NdFe4Sb12 (Im-3): theory against experiment

Lattice constant a. Experiment gives 9.13 Å (filled skutterudite) and 9.136 Å (polycrystal, powder X-ray diffraction). Calculations give 9.18 Å with DFT (PBE).